First-principles data

Ti2Sn3S5Se5 in P3m1, -1.5% biaxial strain in the (0001) plane by PBE+D3(BJ) => energy relative to the unstrained cell 4.607 meV/atom, mean in-plane stress, positive in tension -2.123 GPa
monoclinic VCuCl2F in C2/m, monoclinic, at 6 GPa by DFT-PBEsol (remark: doubtful: it relaxed to a cell whose proportions differ from the given one's by over 8%) => net magnetic moment 0.00 μB per atom
γ-AlH3, +1% uniaxial strain along [100] by DFT-PBEsol => lattice constant a 5.474 Å, lattice constant b 7.315 Å, lattice constant c 5.743 Å, density 1.300 g/cm³, mean distance to the nearest neighbour 1.717 Å, shortest distance from H to its first shell of neighbours 1.701 Å [experimental value: AlH3 (Pnnm): a = 5.381, b = 7.356, c = 5.775 Å (synchrotron X-ray powder diffraction, on the paper's own axes); unstrained AlH3 (R-3c): density 1.48 g/cm³]
tetragonal Ca4CI4 in I4/mmm, tetragonal, at 4.5 GPa by DFT-r2SCAN => change in volume -9.495 %
AgCuIn2 in Pmm2, at 8 GPa by DFT-PBEsol => density of states within about 0.2 eV of the Fermi level 0.258 states/eV per atom, mean Fermi velocity 9.606 10⁵ m/s
wurtzite AlAs in P63mc, on the lattice of GaAs by DFT-r2SCAN => mean electron effective mass 0.31 electron masses [experimental value: unstrained AlAs (F-43m): electron mass 0.71 m_e (low temperature)]
rhombohedral Mn3Co3S8 in R-3m, rhombohedral by DFT-PBE => formation energy -0.54 eV per atom
Al3As2Sb in Cm, +2% biaxial strain in the (001) plane by DFT-r2SCAN => longest distance from Sb to its first shell of neighbours 2.670 Å, strain normal to the (001) plane -1.538 %
GaAs, +2% biaxial strain in the (001) plane, other dimensions held by DFT-PBE => lowest optical phonon at the zone centre (negative if imaginary) 242.7 cm⁻¹
monoclinic In2Ga3AlAs6 in Cm, monoclinic by DFT-PBEsol => volume 24.5 Å³ per atom
tetragonal KLaHf2Se6 in P4/mmm, tetragonal by PET-OMAD-S (machine-learned potential) => volume 27.4 Å³ per atom
orthorhombic LaLuAl2O6 in Pmma, orthorhombic by DFT-PBE => volume 10.7 Å³ per atom
orthorhombic TiTaAl4 in Imma, orthorhombic, +3% uniaxial strain along [010] by MACE-MPA-0 (machine-learned potential) => volume 16.0 Å³ per atom
TiN, -1% biaxial strain in the (110) plane by LDA (VWN) => density of states within about 0.2 eV of the Fermi level 0.399 states/eV per atom, mean Fermi velocity 7.324 10⁵ m/s
monoclinic Ti7NiSi8 in Cm, monoclinic, at 16 GPa by DFT-PBE => longest distance from Si to its first shell of neighbours 2.707 Å, change in volume -9.045 %
BaAg2S2 in P-3m1 by PET-OMAD-S+D3(BJ) (machine-learned potential) => bulk modulus 67 GPa
tetragonal NbAs2 in I4/mmm, tetragonal by DFT-r2SCAN => density of states within about 0.2 eV of the Fermi level 0.454 states/eV per atom, mean Fermi velocity 8.368 10⁵ m/s, shear modulus (Hill average) 93.71 GPa, Young's modulus (Hill average) 231.2 GPa, elastic constant C11 263.0 GPa, elastic constant C12 99.88 GPa
cubic AgCu2Ga in F-43m, cubic by MACE-MPA-0 (machine-learned potential) => lowest optical phonon at the zone centre (negative if imaginary) 108.1 cm⁻¹
rhombohedral Sc2TiBiO6 in R3, rhombohedral, +2.4% biaxial strain in the (11-20) plane by DFT-PBEsol => lattice constant c 14.67 Å, density 5.834 g/cm³, mean distance to the nearest neighbour 2.039 Å, shortest distance from Bi to its first shell of neighbours 2.274 Å, longest distance from Bi to its first shell of neighbours 2.333 Å, strain normal to the (11-20) plane -2.341 %
tetragonal TlAl2P3 in I-4m2, tetragonal by DFT (LDA) => bulk modulus 79 GPa
rhombohedral ordered Sn2.5Ge0.5C2 in R3m, rhombohedral, +1.5% biaxial strain in the (0001) plane by rev-vdW-DF2 => volume 18.7 Å³ per atom
rhombohedral SiC in R-3m, rhombohedral by PET-OMat-S (machine-learned potential) => volume 11.1 Å³ per atom [experimental value: SiC (R3m): volume 10.33 Å³/atom (diffraction)]
orthorhombic Ag3Sb in Pmmn, orthorhombic, -1% biaxial strain in the (010) plane by DFT-PBE => volume 19.8 Å³ per atom [experimental value: unstrained Ag3Sb (Pmmn): volume 19.03 Å³/atom (diffraction)]
ordered In0.75Ga0.25Se0.75S0.25, sheet, +0.75% biaxial strain in its plane by MS2 => electron affinity 4.47 eV
cubic Tl2KVF6 in Fm-3m, cubic by SevenNet-0 (machine-learned potential) => lowest optical phonon at the zone centre (negative if imaginary) -86.40 cm⁻¹
Hf3ZrSe8, sheet, +0.75% biaxial strain in its plane by WC => calculated band gap 0.59 eV
α-MoO3 in Pnma, -1% uniaxial strain along [100] by rev-vdW-DF2 => lattice constant a 14.00 Å, lattice constant b 3.707 Å, lattice constant c 3.906 Å, density 4.719 g/cm³, mean distance to the nearest neighbour 1.770 Å, shortest distance from Mo to its first shell of neighbours 1.684 Å [experimental value: MoO3 (Pnma): a = 13.86, b = 3.697, c = 3.962 Å (diffraction, on the paper's own axes); unstrained MoO3 (orthorhombic, Pnma): density 4.69 g/cm³]
orthorhombic MgZnSiO4 in Imma, orthorhombic, +2.4% uniaxial strain along [010] by DFT-r2SCAN => energy relative to the unstrained cell 4.189 meV/atom, uniaxial stress, positive in tension 5.882 GPa
rhombohedral ordered Sc0.8Ga0.2N in R-3m, rhombohedral by MACE-MPA-0 (machine-learned potential) => volume 11.1 Å³ per atom
Bi2Te2S, sheet by DFT-r2SCAN => ionization potential 5.72 eV
orthorhombic VNbO4 in Pmma, orthorhombic by DFT-PBE => net magnetic moment 0.27 μB per atom
CaIrO3-type Ga2O3 by SevenNet-0+D3(BJ) (machine-learned potential) => volume 9.4 Å³ per atom [experimental value: Ga2O3 (C2/m): volume 10.44 Å³/atom (273 K, diffraction)]